Computed values

FeRhPtAl (No. 47), pressurized to 4.5 GPa
functional: RPBE
density of electronic states g(E) within roughly 0.2 eV on either side of the Fermi level: 0.714 states/eV per atom
⟨v_F⟩: 3.090 10⁵ m/s
electron spin polarization in an energy window around E_F: -66.02 %
max. atomic spin moment m_s: 2.929 Bohr magnetons

HfZrSi2O8 (I-4m2), +2.4% uniaxial strain along [100]
functional: PBE
remark: doubtful
average electron effective mass: 2.32 m0

ScGaAlN₃ (No. 156)
functional: WC
computed energy band gap: 2.52 eV

WC-type TaN, pressurized to 6 GPa
functional: PBEsol
atomic volume: 10.5 Å³/atom
expt.: TaN (P-6m2) at ambient pressure: volume = 10.78 Å³/atom (diffraction)

LaAgO₃ (No. 167), R3c before relaxation
functional: revPBE
atomic volume: 14.4 Å³/atom

Cu₂FeSSe₂ (No. 156), +2% uniaxial deformation along [11-20]
functional: AM05
density of electronic states g(E) within roughly 0.4 eV on either side of the Fermi level: 0.528 states/eV per atom
electron spin polarization in an energy window around E_F: -14.28 %
max. atomic spin moment m_s: 2.609 Bohr magnetons

Ga₄P₃As (No. 115)
functional: PBE
average electron effective mass: 0.08 m0

HfSi2O6 (C222), +1% uniaxial strain along [010]
functional: PBE
remark: doubtful
orientationally averaged effective hole mass (harmonic average): 2.044 m0

HfZr₃Se₈ (No. 164), +1.6% isotropic strain within the (0001) plane
functional: optB88-vdW
E(ε) − E(0): 5.398 meV per atom
mean in-plane normal stress in the tension-positive convention: 2.045 GPa

MgHfO₃ (No. 155)
functional: r²SCAN
remark: doubtful: it includes the strain energy of another functional's geometry
enthalpy of formation: -3.51 eV atom⁻¹

CaAgGe (No. 189), +1.5% isotropic strain within the (0001) plane
functional: PBE
atomic volume: 22.3 Å³/atom

B2NP (P3m1)
functional: PBE
elastic stiffness constant C13: 51.98 GPa
elastic stiffness constant C33: 641.2 GPa
elastic stiffness constant C44: 168.9 GPa

Ag2MnTlF7 (Imma)
functional: PBE+U
net magnetic moment μ: 0.00 μB per atom

CaAs₂O₆ (No. 162)
functional: PET-OMat-S (machine-learned potential)
isotropic shear modulus μ (Hill approximation): 60.83 GPa
Young's modulus E in the Hill approximation: 155.4 GPa
elastic stiffness constant C11: 282.6 GPa
elastic stiffness constant C12: 110.9 GPa
elastic stiffness constant C13: 50.12 GPa
elastic stiffness constant C33: 143.8 GPa

MnNiP (P-62m), +0.8% biaxial strain in the (0001) plane
functional: PBE+rVV10L
density of electronic states g(E) within roughly 0.2 eV on either side of the Fermi level: 0.680 states/eV per atom
electron spin polarization in an energy window around E_F: -57.01 %
max. atomic spin moment m_s: 2.436 Bohr magnetons

LaGeNO₂ (No. 24)
functional: r²SCAN
computed energy band gap: 0.43 eV

WTe₂, 2D form, in-plane uniaxial ε = -0.8%, ⊥ shortest lattice translation
functional: RPBE
CBM depth below vacuum: 3.28 eV

TiZrS₂Se₂ (No. 164)
functional: optB88-vdW
remark: doubtful
density of electronic states g(E) within roughly 0.2 eV on either side of the Fermi level: 0.214 states/eV per atom

TiSiO4 (C2)
functional: MACE-MPA-0 (machine-learned potential)
softest optical mode frequency at q = 0 (negative if unstable): 32.66 cm^-1

Cs₃CdCl₅ (No. 140)
functional: RPBE
remark: doubtful: it includes the strain energy of another functional's geometry
enthalpy of formation: -1.65 eV atom⁻¹

NiCu₃ (No. 47), fixed PtCu₃ cell
functional: PBE
remark: doubtful
density of electronic states g(E) within roughly 0.2 eV on either side of the Fermi level: 0.563 states/eV per atom

Ag₄In₇Sn (No. 215)
functional: MACE-MPA-0 (machine-learned potential)
softest optical mode frequency at q = 0 (negative if unstable): 48.95 cm^-1

Ti2Sn2S5Se3 (Pm), -2.4% uniaxial strain along [100]
functional: rev-vdW-DF2
atomic volume: 22.1 Å³/atom

Pb2CdAs2 (Cmc21)
functional: TPSS
orientationally averaged effective hole mass (harmonic average): 0.266 m0

MgZnCl₄ (No. 65)
functional: PBE
remark: doubtful
softest optical mode frequency at q = 0 (negative if unstable): 26.16 cm^-1

BaB₆ (No. 221), -2.4% isotropic strain within the (110) plane
functional: PET-OMAD-S+D3(BJ) (machine-learned potential)
softest optical mode frequency at q = 0 (negative if unstable): 219.3 cm^-1

Ga₂Al₂GeO₈ (No. 8)
functional: SevenNet-l3i5 (machine-learned potential)
bulk modulus K: 158 GPa

Re₄Se₅Te₃ (No. 156), fixed W₄Se₅Te₃ cell
functional: PBE+D3(BJ)
remark: doubtful
max. atomic spin moment m_s: 0.426 Bohr magnetons

WMoTe4 (Pmmn), -0.75% uniaxial strain along [001]
functional: rVV10
remark: doubtful
orientationally averaged effective hole mass (harmonic average): 1.452 m0

ZrGeO₄ (No. 115)
functional: PBEsol
remark: doubtful
orientationally averaged effective hole mass (harmonic average): 1.544 m0

La3Mo2N3O4 (Immm)
functional: PET-OMAD-S (machine-learned potential)
atomic volume: 13.5 Å³/atom

Co₂Fe (No. 139)
functional: r²SCAN
net magnetic moment μ: 2.10 μB per atom